At the PET-MAD-S 1.6 (machine-learned potential) level, ordered Ga0.5Al0.5Sb in P3m1, #156 (uniaxial strain ε = +1.5% along [11-20]) shows a volume of 29 Å³ per atom.
At the DFT-PBEsol level, InCl in Cmcm, #63 (uniaxial strain ε = +1.2% along [010]) shows a strain energy per atom of 0.222 meV/atom and a stress along the uniaxial loading direction (positive for tension) of 0.252 GPa.
According to HSE06@PBE, Ta2O5 in Cmmm (+3% uniaxial strain along [100]) has a theoretical direct band gap of 4.414 eV. Experimentally, unstrained Ta2O5 (Amm2) has a band gap of 4.0 eV (powder, diffuse reflectance).
According to PBE0@PBE, β-Ge3N4 in P6_3/m, #176 (+2% equibiaxial strain in (0001)) has a theoretical direct band gap of 3.357 eV.
According to MACE-MPA-0 (machine-learned potential), In2YLaO6 in P3m1, #156 has a formation enthalpy of -2.6 eV/atom.
At the DFT-PBE level, W2MoSi6 in C222 shows a distance from tungsten to the furthest atom in its first coordination sphere of 2.684 Å.
At the DFT (LDA) level, Al2Zr2O7 in C2/m (at 4 GPa) shows an electron effective mass of 1.34 mₑ.
According to DFT (LDA), B2NP in P3m1 has a lowest ω_opt(Γ) (< 0 if imaginary) of 268.6 cm⁻¹.
At the WC level, ordered Zr0.2Ti0.8N in I4/m, #87 (remark: doubtful: it includes the strain energy of another functional's geometry) shows a formation enthalpy of -1.9 eV/atom.
At the DFT-PBEsol level, an atomically thin sheet of Sn3Se5Te (remark: doubtful) shows a valence band maximum below the vacuum level of 5.2 eV.
According to DFT-PBE, SnMn3N in P-4m2, #115 has a lattice parameter a of 3.962 Å, a length of lattice vector c of 3.887 Å, a density of 8.097 g/cm^3 and a ⟨d_NN⟩ of 2.123 Å.
According to LAK, rutile SnO2 (uniaxial strain ε = +1.6% along [001]) has a strain energy per atom of 2.587 meV/atom and a stress along the uniaxial loading direction (positive for tension) of 5.072 GPa.
According to GLLB-SC, rock-salt LiF (under 5 GPa pressure) has an electron effective mass of 0.94 mₑ.
According to MACE-MPA-0 (machine-learned potential), RuMoWTa in F-43m, #216 (+2% equibiaxial strain in (001)) has a volume of 16 Å³ per atom.
According to EAM (force field), Ni2CoPd in P4/mmm has a bulk modulus of 156 GPa.
At the DFT-HSE06 level, ordered W0.75Mo0.25SSe in P-6m2, #187 shows a theoretical direct band gap of 1.068 eV.
At the DFT-PBEsol level, CrMn2Se3 in C2/m shows a density of states N(E) averaged over approximately E_F ± 0.4 eV of 0.501 states/eV per atom, a spin polarization near the Fermi level of -46.10 % and a largest local magnetic moment (spin contribution) of 3.675 μ_B.
According to DFT-PBEsol, ZnMnTe2 in P-3m1, #164 has a lattice parameter a of 4.025 Å, a density of 6.906 g/cm^3, a ⟨d_NN⟩ of 2.818 Å and a smallest separation between any zinc atom and another atom of 2.843 Å.
At the DFT-PBE level, Al2NiRu in P4/mmm, #123 shows a lattice parameter a of 3.002 Å, a length of lattice vector c of 5.727 Å, a density of 6.877 g/cm^3, a ⟨d_NN⟩ of 2.560 Å, a distance from aluminum to the closest atom in its first coordination shell of 2.560 Å and a distance from aluminum to the furthest atom in its first coordination sphere of 3.002 Å.
According to DFT-PBEsol, ordered Al0.5In0.5N in C2/m, #12 has an average distance from the Al site to its 6 nearest neighbors of 2.134 Å.
At the DFT-PBE level, IrRhCu6 in P-6m2 (at 4 GPa) shows a density of states N(E) averaged over approximately E_F ± 0.2 eV of 0.893 states/eV per atom.
At the DFT-r2SCAN level, Li2V3O4F4 in Pm shows a net magnetic moment μ of 0.4 Bohr magnetons per atom.
According to GFN1-xTB (tight binding), ordered Sn0.25Si0.75 in R3m, #160 (+1.5% [11-20] uniaxial strain, lateral dimensions fixed) has a lowest ω_opt(Γ) (< 0 if imaginary) of 58.91 cm⁻¹.
According to DFT-HSE06, ordered CuIn0.5Ga0.5O2 in P-3m1, #164 (-1.2% equibiaxial strain in (0001)) has a theoretical direct band gap of 2.814 eV.